DFT results

Calculations on TiSSe [P-3m1] (-1% uniaxial strain parallel to [1-100]) with PBE+D3(BJ) yield a calculated VBM–CBM gap of 0.00 eV.
With GW (G₀W₀@PBE), we obtain for Ga2SeS [P6_3mc] a calculated VBM–CBM gap of 2.11 eV.
When unstrained CdSe (α, P63mc) is measured, the band gap is 1.74 eV (298 K). With PW91, we obtain for hexagonal cadmium selenide (-1.6% isotropic strain within the (0001) plane) a calculated VBM–CBM gap of 0.64 eV.
With revPBE, we obtain for CdGa2PbO6 [P-3m1] a calculated VBM–CBM gap of 0.00 eV.
With r2SCAN meta-GGA, we obtain for ZnGe2O5 [P-1] a calculated VBM–CBM gap of 2.76 eV.
As measured, Ga2AsP (alloy, F-43m) has a band gap of 2.0 eV (300 K). Calculations on Ga2AsP [Cm] with HSE06@PBE yield a calculated VBM–CBM gap of 1.76 eV.
Calculations on RbCuO [I4/mmm] (lattice fixed to that of KCuO) with DFT (PBEsol) yield a calculated VBM–CBM gap of 1.11 eV.
Calculations on ZrTiN2O [Cm] (at 20 gigapascals) with DFT (PBEsol) yield a calculated VBM–CBM gap of 1.23 eV.
Calculations on BiScO3 [Pm-3m] with HSE06 hybrid DFT yield a calculated VBM–CBM gap of 1.57 eV.
Calculations on Ti4SSe7 [P3m1] (lattice fixed to that of Mo4SSe7) with r2SCAN+rVV10 (remark: doubtful: the gap is so narrow that the bands may be crossed or inverted) yield a calculated VBM–CBM gap of 0.11 eV.
With HSE06 hybrid DFT, we obtain for SnSiO4 [P-6m2] a calculated VBM–CBM gap of 4.42 eV.
With DFT-LDA, we obtain for spinel magnesium ferrite (lattice fixed to that of MnFe2O4) a calculated VBM–CBM gap of 0.00 eV.